When ordered In₀.₇₅Ga₀.₂₅P₀.₇₅Sb₀.₂₅ in Pmm2 is calculated with DFT (PBEsol), the theoretical band gap is 0.0 eV.
When PdFeV₆ in Pm3̄ is calculated with DFT (PBEsol), the theoretical band gap is 0.0 eV.
We ran PBE+D3(BJ) on In2GaAlO6 in Cm and found that its theoretical band gap is 1.6 eV.
When TcLiAgCl₆ in R3 is calculated with optB88-vdW, the theoretical band gap is 0.0 eV.
When a sheet of GeBi2SeTe3 is calculated with DFT (PBEsol), the theoretical band gap is 0.2 eV.
We ran TPSS on In4GaAsSb4 in R3m and found that its theoretical band gap is 0.0 eV.
When B₂NP in R3m (-0.75% biaxial strain in the (0001) plane) is calculated with HSE06@PBE, the theoretical band gap is 1.0 eV.
We ran DFT (PBEsol) on In3GaTe4 in I422 (+2.25% biaxial strain in the (001) plane, other dimensions held) and found that its theoretical band gap is 0.0 eV.
We ran r²SCAN+rVV10 on WNbSe₃Te in P3m1 (+3% biaxial strain in the (0001) plane) and found that its theoretical band gap is 0.0 eV.
When a 2D sheet of ordered In₀.₅Ga₀.₅Se (+1.6% uniaxial strain in its plane, at right angles to a shortest lattice vector) is calculated with DFT (PBE), the theoretical band gap is 1.3 eV.
When ordered AlTe₀.₂₅Se₀.₅S₀.₂₅ in P3m1 (-0.75% biaxial strain in the (0001) plane) is calculated with GW (G0W0@PBE), the theoretical band gap is 1.4 eV.
We ran DFT (PBE) on 4H-ZnSe and found that its theoretical band gap is 1.2 eV. Experimentally, ZnSe (cubic, F-43m) has a band gap of 2.67 eV (300 K).
When InAgTe₂ in P4̄m2 is calculated with AM05, the theoretical band gap is 0.0 eV. In the lab, InAgTe2 (I-42d) shows a band gap of 1.0 eV (bulk).
When ordered Hf₀.₂₅Ti₀.₇₅Si₀.₇₅Ge₀.₂₅ in Pm is calculated with DFT-LDA, the theoretical band gap is 0.0 eV.
When TiSi₃O₈ in R3m is calculated with DFT (PBE), the theoretical band gap is 4.2 eV.
When Mn3Co3Ga2N2 in Pmmm (-2% biaxial strain in the (100) plane) is calculated with DFT (PBEsol), the theoretical band gap is 0.0 eV.
When ordered Ga₀.₇₅Al₀.₂₅P in R3m (at 1.5 GPa) is calculated with r²SCAN+rVV10, the theoretical band gap is 1.7 eV.
When β-Si₃N₄ is calculated with LAK, the theoretical band gap is 5.3 eV. As measured, Si3N4 (amorphous) has a band gap of 5.0 eV (approximate value).
We ran r2SCAN meta-GGA on Sc₂La₂N₃F₃ in Pm and found that its theoretical band gap is 1.8 eV.
When LaP3O9 in C2221 is calculated with PBE0@PBE, the theoretical band gap is 8.4 eV.
When ZrLaKO₄ in P4/nmm is calculated with HSE06 hybrid DFT, the theoretical band gap is 5.1 eV.
When β-V₂Mn₂O₇ in C2/m (+3% biaxial strain in the (100) plane, other dimensions held) is calculated with DFT (PBE), the theoretical band gap is 0.4 eV. Measurements on unstrained V2Mn2O7 (beta, monoclinic thortveitite-like, C2/m) find a band gap of 1.75 eV (powder, UV-vis diffuse reflectance).
When TiCuRbN₂ in P4̄m2 (-0.75% uniaxial strain along [001]) is calculated with DFT (PBEsol), the theoretical band gap is 0.8 eV.
We ran DFT (PBEsol) on ScInN2 in R-3m (-3.6% biaxial strain in the (0001) plane) and found that its theoretical band gap is 1.5 eV.
When PdCa₄O₆ in R3̄c (-3.6% biaxial strain in the (0001) plane, other dimensions held) is calculated with AM05, the theoretical band gap is 1.8 eV.
When SrCd2P2 in P-3m1 is calculated with DFT (PBE), the theoretical band gap is 0.7 eV. Experimentally, SrCd2P2 (P-3m1) has a band gap of 1.29 eV (a direct gap, at 298 K, by photoluminescence, on a powder).
When CsCNS in Pnma is calculated with r²SCAN+rVV10, the theoretical band gap is 4.6 eV.
We ran DFT-LDA on ordered MoS₁.₅Se₀.₅ in P3m1 (-3% uniaxial strain along [1-100]) and found that its theoretical band gap is 0.7 eV. As measured, MoS1.5Se0.5 (alloy, P63/mmc) has an optical gap of 1.79 eV (1 layer, photoluminescence).
We ran HSE06 hybrid DFT on a 2D sheet of CdSe and found that its theoretical band gap is 1.2 eV.
We ran DFT-LDA on Hg₃Sb₂ in Pn3̄m and found that its theoretical band gap is 0.0 eV.
We ran DFT (PBE) on ordered Ta₀.₅Nb₀.₅Mo in Pmmm (+4.5% shear strain between [010] and [001]) and found that its theoretical band gap is 0.0 eV.
We ran HSE06@PBE on AlGa₂Sb₃ in P3m1 and found that its theoretical band gap is 0.9 eV.